## AlCo₂CuPt₂ (P4mm)
DFT (r2SCAN) results
formation energy from the elements: -0.21 eV per atom

## AlNY₃ (Pm3̄m)
r2SCAN+rVV10 results
formation energy from the elements: -1.11 eV per atom

## magnesium selenate (MgSeO₄) (I4̄)
r2SCAN+D4 results
relative permittivity εr (electronic contribution, averaged over directions): 2.111
isotropically averaged refractive index n(λ → ∞): 1.453
optical anisotropy Δn (ne − no): 0.004

## RbPtO6Cl (P312), -1% uniaxial strain along [0001]
hybrid DFT (HSE06) results
calculated band-gap energy: 3.30 eV

## Ga5As4Sb (I-4m2)
PET-MAD-S 1.6 (machine-learned potential) results
C44: 49.60 GPa
Hill-averaged Poisson ratio: 0.235
Vickers hardness HV from an empirical formula: 5.828 GPa
longitudinal sound velocity vl (polycrystalline): 4.572 km s⁻¹
aggregate shear-wave velocity VS: 2.690 km s⁻¹
elastic-constant Debye temperature TD: 307.8 K

## AgCaNaS₄Sn (I4̄)
MACE-MPA-0 (machine-learned potential) results
incompressibility: 35 GPa

## AgLiSe₆Sr₂Y₂ (Amm2)
DFT (PBEsol) results
εs: 16.6

## F₄LaLu₃Se₄ (Imm2)
r2SCAN+D3(BJ)-ATM results
hole effective mass (harmonic mean over directions): 0.567 mₑ

## Al₃As₂B₂P₃ (R3m), +1.5% biaxial strain in the (0001) plane
DFT-LDA results
calculated direct band gap: 0.533 eV

## AlNb₃W₂ (P4/mmm)
DFT (PBEsol) results
remark: without LO-TO splitting
highest phonon wavenumber at q = 0 (without LO–TO splitting): 320 cm-1

## BaAg2SiS3Se (P1)
PBEsol0 results
calculated band-gap energy: 2.39 eV

## scandium monogermanide (ScGe) (Cmcm)
BEEF-vdW results
remark: without LO-TO splitting
highest phonon wavenumber at q = 0 (without LO–TO splitting): 259 cm-1

## AsGa₃Sb₂ (Pmm2)
HSEsol results
calculated band-gap energy: 0.60 eV

## Al₂C₂Ca (P3̄m1)
DFT (r2SCAN) results
mean atomic volume: 13.0 A^3/atom

## K₃NbO₉Ta₂ (P3̄m1)
MVS results
average electron effective mass: 0.44 mₑ

## Ge₂KLaO₆ (Imm2)
DFT (r2SCAN) results
mean atomic volume: 11.0 A^3/atom

## LiLuS₂ (I4₁/amd)
DFT (PBEsol) results
C13: 25.10 GPa
C33: 85.42 GPa
C44: 36.31 GPa
Hill-averaged Poisson ratio: 0.217
longitudinal sound velocity vl (polycrystalline): 4.734 km s⁻¹
aggregate shear-wave velocity VS: 2.845 km s⁻¹

## aluminium nitride (AlN) (F4̄3m), +3% uniaxial strain along [001]
MS-B86bl results
mean atomic volume: 10.7 A^3/atom
experiment: unstrained AlN (P63mc): volume 10.43 Å³/atom (diffraction)

## RhPt2Zn (Cmmm), -4.5% biaxial strain in the (001) plane
DFT-LDA results
softest optical mode frequency at q = 0 (negative if unstable): 73.54 cm-1

## Br₄K₂NaTl (Cmmm)
DFT-LDA results
mean atomic volume: 31.0 A^3/atom

## N₄NbTa₂V (Pmm2)
DFT (PBEsol) results
N(E) within ~0.2 eV of EF: 0.088 states/eV per atom
GH: 245.0 GPa
aggregate Young's modulus Y (VRH): 595.1 GPa
Hill-averaged Poisson ratio: 0.215
longitudinal sound velocity vl (polycrystalline): 7.653 km s⁻¹
aggregate shear-wave velocity VS: 4.613 km s⁻¹

## β-NaS (P63/mmc), +3% biaxial strain in the (0001) plane
PET-OMat-S (machine-learned potential) results
mean atomic volume: 23.7 A^3/atom
experiment: unstrained NaS (R-3m): volume 26.23 Å³/atom (diffraction)

## As₂MgO₆ (P3̄1m)
hybrid DFT (HSE06) results
calculated direct band gap: 5.330 eV

## AlAsGa₂Sb₂ (Imm2)
DFT-LDA results
remark: doubtful: it includes the strain energy of another functional's geometry
formation energy from the elements: -0.21 eV per atom